How well do first-principles methods describe Ca2Al2Sn2O9 (Pbcn)?

Volume. Calculations give 12.3 Å³/atom with DFT-HSE06, 12.3 Å³/atom with DFT-r2SCAN and 12.18 Å³/atom with r2SCAN+rVV10. Experiment gives 12.25 Å³/atom (293 K, diffraction).